Calculated properties

formula, space group, functional, remark, result, lab value
c-zirconium dioxide, -, LAK, -, a-axis length 5.133 Å, a = 5.11 Å (cubic)
α-bismuth(III) telluride, -, r²SCAN, -, longitudinal velocity of sound 2.14 km/s; transverse acoustic velocity 1.26 km/s; T_D 115 K, "longitudinal speed of sound 2600 m/s (bulk reference value), transverse speed of sound 1.55 km/s (polycrystal, 300 K, resonant ultrasound), Debye temperature 150 K"
Sm4GaSbS9, Aea2, BLYP, -, enthalpy of formation -1.6 eV/atom, -
akermanite dicalcium magnesium disilicate, -, BEEF-vdW, -, enthalpy of formation -3.0 eV/atom, "formation enthalpy -3877.2 kJ/mol (akermanite, 298 K)"
A15 Mo₃Ga, -, PBE+D3, -, enthalpy of formation -0.2 eV/atom, "formation enthalpy -66.4 kJ/mol, or -0.172 eV/atom (powder, high-temperature direct synthesis calorimetry)"
elpasolite cesium sodium iron chloride, -, rev-vdW-DF2, in its own antiferromagnetic order, magnetic moment per atom 0.0 μB/atom, -
monoclinic bis-boronic acid, "P2₁/c, no. 14", SCAN, -, volume per atom 9 Å³/atom, "volume 8.98 Å³/atom (273 K, diffraction)"
orthorhombic terbium orthoferrite, "Pnma, no. 62", PBE+U, -, enthalpy of formation -2.8 eV/atom, "formation enthalpy -1372 kJ/mol (298.15 K, solid-state electrochemical cells and DSC)"